K2Ti(IO3)6 (R-3): theory against experiment

### Density
| source | value | notes |
|---|---|---|
| r²SCAN | 4.66 g/cm³ | calculated |
| measured | 4.69 g/cm³ | calculated from X-ray cell, X-ray diffraction |

### Volume
| source | value | notes |
|---|---|---|
| r²SCAN | 15.51 Å³/atom | calculated |
| measured | 15.42 Å³/atom | 296 K, diffraction |